Simulation summary

Calculations on Li2GeO3 in Cmc21 with PET-MAD-S 1.6 (machine-learned potential) yield a volume of 10.5 Å³/atom. When it is measured, the volume is 10.66 Å³/atom (diffraction).

Calculations on Ga4Re3MnSi4 in I4mm ([110] axis strained uniaxially by +3%) with r²SCAN yield a volume of 13.5 Å³/atom.

With PET-MAD-S 1.6 (machine-learned potential), we obtain for Ni6Zr2HfSc3 in C2/m (ε_biax = +1% in the (001) plane) a volume of 16.0 Å³/atom.

Calculations on RhRuP in F-43m with SOGGA yield a volume of 13.6 Å³/atom.